The (010) surface plane of Sb2 Se5 Sn2 (space group Cm, #8) (11.8 Å thick film) was studied in DFT-LDA, where its electron affinity χ equals 4.12 eV.

The (110) surface plane of zinc-blende AlN (9.3 Å thick film) was studied in DFT (PBEsol), where its electron affinity χ equals 3.11 eV. When AlN (P63mc) is measured, the electron affinity is 1.9 eV.

The (010) surface plane of Ba1 O2 Sn1 (space group P21/c, #14) (10.9 Å thick film) was studied in DFT (PBE), where its electron affinity χ equals 0.90 eV.

The (11-20) surface plane of Ga1 In1 Sb2 (space group P3m1, #156) (8.9 Å thick film) was studied in DFT (PBEsol), where its electron affinity χ equals 3.88 eV.

Within DFT (PBEsol), the (11-20) surface of Pb2STe (space group R-3m) (4.4 Å film) is found to have an electron affinity χ of 3.37 eV.

Within PBE+D3(BJ), a nanosheet of Hf1 S4 Ti1 (space group P2/m, #10) (layer number N = 1) is found to have an electron affinity χ of 5.63 eV.

Within HSE06 hybrid DFT, a nanosheet of S2 W1 (space group P63/mmc, #194) (layer number N = 1) is found to have an electron affinity χ of 3.63 eV. As measured, S2 W1 (R3m) has an electron affinity of 3.62 eV (film, 1 layer, inverse photoemission with UPS).

A nanosheet of 1T-SnS2 (layer number N = 1) was studied in PBE0@PBE, where its electron affinity χ equals 4.59 eV. Experimentally, SnS2 (P-3m1) has an electron affinity of 4.16 eV (single crystal, 300 K, slight surface contamination, possible band bending, XPS and IPES).